Calculated properties

Task: estimate the r²SCAN result for Na2Si2O5 (space group I41).
Answer: volume 13.7 Å³/atom
As measured, Na2Si2O5 (P21/c) has a volume of 13.09 Å³/atom (diffraction).